Computed values

## zinc-blende CHf
LDA results
cell volume per atom: 15.3 Å³/atom

## trigonal Li$_{2}$O$_{2}$Sn [P-3m1, trigonal]
CHGNet 0.3.0 (machine-learned potential) results
cell volume per atom: 11.5 Å³/atom

## cubic Sc$_{3}$Zn [Pm-3m, cubic]
RPBE results
cell volume per atom: 22.2 Å³/atom

## SiGe [Pmma], -2% biaxial strain in the (100) plane
LDA results
cell volume per atom: 20.0 Å³/atom

## hexagonal HgNaP [P6$_{3}$mc, hexagonal]
PET-OMAD-S (machine-learned potential) results
cell volume per atom: 25.1 Å³/atom

## hexagonal Ga$_{4}$Ti$_{5}$ [P6$_{3}$/mcm, hexagonal], -1.6% equibiaxial strain in (0001)
PET-MAD-S 1.6 (machine-learned potential) results
cell volume per atom: 15.5 Å³/atom
experiment: unstrained Ga4Ti5 (P63/mcm): volume = 16.21 Å³/atom (diffraction)

## ZrN [P63/mmc]
PET-OMat-S (machine-learned potential) results
cell volume per atom: 12.6 Å³/atom
experiment: ZrN (Fm-3m): volume = 11.99 Å³/atom (diffraction)

## Ga2AlAs2Sb [Cm]
LDA results
cell volume per atom: 24.0 Å³/atom